Simulation summary

With DFT (PBE), we obtain for LiRuIn$_2$ (Fm-3m) a net magnetization of 0.00 μB per atom. Calculations on Sr$_2$CoSi$_2$O$_7$ (P-42$_1$m) with DFT (r2SCAN) yield a net magnetization of 0.00 μB per atom. In the lab, it shows a saturation moment per atom of 0.2917 μB (single crystal, in a saturating field, 2 K, high-field magnetization up to 32 T). With r2SCAN+D4, we obtain for orthorhombic Ag$_2$Se a net magnetization of 0.00 μB per atom. With DFT (r2SCAN), we obtain for Rb2Hg(SeO3)2 (R-3m) a net magnetization of 0.00 μB per atom. Calculations on YCo$_3$Zn$_2$ (P6/mmm) with DFT (r2SCAN) yield a net magnetization of 0.69 μB per atom. Calculations on Na$_2$GeO$_3$ (C2/m) with DFT (r2SCAN) yield a net magnetization of 0.00 μB per atom. Calculations on CaGa2As2 (R-3m) with r2SCAN+rVV10 yield a net magnetization of 0.00 μB per atom. With r2SCAN+rVV10, we obtain for BaMgSi (Pnma) a net magnetization of 0.00 μB per atom. Calculations on LiNi$_3$F$_{12}$ (P1) with r2SCAN+U (remark: the magnetic order is undecided) yield a net magnetization of 0.06 μB per atom. With HSE06+D3, we obtain for PdPtBr$_4$ (R3m) a net magnetization of 0.00 μB per atom. Calculations on RbK₂Au₃Bi₂ (No. 166) with r2SCAN+rVV10 yield a net magnetization of 0.00 μB per atom. Calculations on CaNi$_5$ (P6$_3$mc) with DFT (r2SCAN) yield a net magnetization of 0.43 μB per atom. Calculations on Zr$_5$Pt$_3$O (P6$_3$/mcm) with DFT (r2SCAN) yield a net magnetization of 0.00 μB per atom. With hybrid DFT (HSE06), we obtain for KIO4 (I41/a) a net magnetization of 0.00 μB per atom. With DFT (r2SCAN), we obtain for V$_6$O$_7$ (Fm-3m) a net magnetization of 0.02 μB per atom. Calculations on double perovskite LiLa$_2$TaO$_6$ with DFT (r2SCAN) yield a net magnetization of 0.00 μB per atom. Calculations on BaNbS$_3$ (P6$_3$/mmc) with r2SCAN+rVV10 yield a net magnetization of 0.00 μB per atom. Calculations on Ti$_5$O$_8$ (F-43m) with DFT (r2SCAN) (remark: the magnetic order is undecided) yield a net magnetization of 0.23 μB per atom. With r2SCAN+rVV10, we obtain for Li4GeO4 (C2) a net magnetization of 0.00 μB per atom. With DFT (r2SCAN), we obtain for LiRhV$_2$O$_6$ (Pnnm) a net magnetization of 0.20 μB per atom. Calculations on SrCu$_2$S$_2$ (C2/m) with DFT (r2SCAN) yield a net magnetization of 0.00 μB per atom. Calculations on Y2Zn2InH2 (P4bm) with DFT (r2SCAN) yield a net magnetization of 0.00 μB per atom. With DFT (r2SCAN), we obtain for U$_3$Ru$_2$Si$_4$ (P-62m) a net magnetization of 0.00 μB per atom. With DFT (r2SCAN), we obtain for BaGa2Se4 (Cccm) a net magnetization of 0.00 μB per atom. Calculations on V$_2$FeB$_2$H (P4/mbm) with DFT (r2SCAN) yield a net magnetization of 0.00 μB per atom. With DFT (r2SCAN), we obtain for Pt$_3$B (Imma) a net magnetization of 0.00 μB per atom. Calculations on Ho2ThAsSe2 (Immm) with DFT (r2SCAN) (remark: 4f moments left out) yield a net magnetization of 0.00 μB per atom. With DFT (PBE), we obtain for Pb$_3$WO$_6$ (R3) a net magnetization of 0.00 μB per atom. With DFT (r2SCAN), we obtain for Pb$_2$EuSbO$_6$ (R-3) a net magnetization of 0.60 μB per atom. With r2SCAN+D4, we obtain for (NS$_2$F$_4$)(AsF$_6$) (P1) a net magnetization of 0.00 μB per atom. Calculations on AuXeF$_3$ (Cm) with r2SCAN+D4 yield a net magnetization of 0.00 μB per atom. Calculations on Na2AcBiO4 (C2) with DFT (r2SCAN) yield a net magnetization of 0.00 μB per atom.